{"formula": "ZrNbGe2Sb2", "sg": "#99", "case": "neutral antisite Zr on the Ge sublattice (Zr_{Ge}), 24-atom cell", "xc": "OFR2", "density of states within about 0.4 eV of the Fermi level [states/eV per atom]": 0.393}
{"formula": "intermetallic Ni2CuAl", "sg": "#139", "xc": "mBEEF", "remark": "doubtful: it includes the strain energy of another functional's geometry", "formation energy [eV per atom]": -0.45, "measured": "Ni2CuAl (alloy, Pm-3m): formation enthalpy -155.6 kJ/mol (high-temperature direct reaction calorimetry)"}